When wurtzite BeO (P63mc) is calculated with DFT-r2SCAN, the heat of formation is -2.98 eV atom⁻¹. As measured, it has a formation enthalpy of -610.9 kJ/mol (hexagonal, 293 K).
We ran DFT-r2SCAN on L21 Co2HfAl and found that its heat of formation is -0.55 eV atom⁻¹.
When Li5GaF8 (Cmmm) is calculated with DFT-r2SCAN, the heat of formation is -3.08 eV atom⁻¹.
When Y3Co4 (Immm, orthorhombic) is calculated with DFT-r2SCAN, the heat of formation is -0.10 eV atom⁻¹.
We ran r2SCAN+rVV10 on In5As3S3 (Cm, monoclinic) and found that its heat of formation is -0.51 eV atom⁻¹.
We ran r2SCAN+U on NbV3O8 (P2/m, monoclinic) and found that its heat of formation is -2.64 eV atom⁻¹.
When SrO2 (I4/mmm) is calculated with r2SCAN+rVV10, the heat of formation is -2.16 eV atom⁻¹. When it is measured, the formation enthalpy is -633.6 kJ/mol (298 K, Kubaschewski thermochemical tables).
When Ruddlesden–Popper Sr3V2O7 is calculated with DFT-r2SCAN, the heat of formation is -3.06 eV atom⁻¹.
We ran DFT-r2SCAN on FeCrTeO6 (Cmmm, orthorhombic) and found that its heat of formation is -1.68 eV atom⁻¹.
We ran DFT-r2SCAN on BiPd3O6 (Cmmm, orthorhombic) and found that its heat of formation is -0.71 eV atom⁻¹.
When chalcopyrite MgSnAs2 (I-42d, tetragonal) is calculated with r2SCAN+rVV10, the heat of formation is -0.40 eV atom⁻¹.
When CaMn16O32 (P1, triclinic) is calculated with r2SCAN+U, the heat of formation is -1.92 eV atom⁻¹.
When AgTa2F12 (P-1, triclinic) is calculated with r2SCAN+rVV10, the heat of formation is -3.08 eV atom⁻¹.
We ran r2SCAN+rVV10 on In2SnBi2 (P-1, triclinic) and found that its heat of formation is 0.04 eV atom⁻¹.
When ScInTe3 (P3m1, trigonal) is calculated with optB86b-vdW, the heat of formation is -0.74 eV atom⁻¹.
We ran DFT-r2SCAN on MnCo2Ga4 (P4/mmm, tetragonal) and found that its heat of formation is -0.19 eV atom⁻¹.
When CaTiN2 (I41/amd, tetragonal) is calculated with DFT-r2SCAN, the heat of formation is -1.43 eV atom⁻¹.
We ran r2SCAN+rVV10 on PrMgRh (Pnma, orthorhombic) and found that its heat of formation is -0.56 eV atom⁻¹.
When ZrNi3P2 (C2/m, monoclinic) is calculated with DFT-r2SCAN, the heat of formation is -0.92 eV atom⁻¹.
We ran DFT-r2SCAN on BaNi2Cu3 (Cmcm, orthorhombic) and found that its heat of formation is 0.01 eV atom⁻¹.
When NdCoSi3 (I4mm, tetragonal) is calculated with DFT-r2SCAN, the heat of formation is -0.61 eV atom⁻¹.
When ZrFe4Al (F-43m) is calculated with DFT-r2SCAN, the heat of formation is -0.19 eV atom⁻¹.
When CoSn2O5 (Cmcm, orthorhombic) is calculated with r2SCAN+U, the heat of formation is -1.74 eV atom⁻¹.
We ran DFT-r2SCAN on TbPt2Sn (P63/mmc, hexagonal) and found that its heat of formation is -1.09 eV atom⁻¹.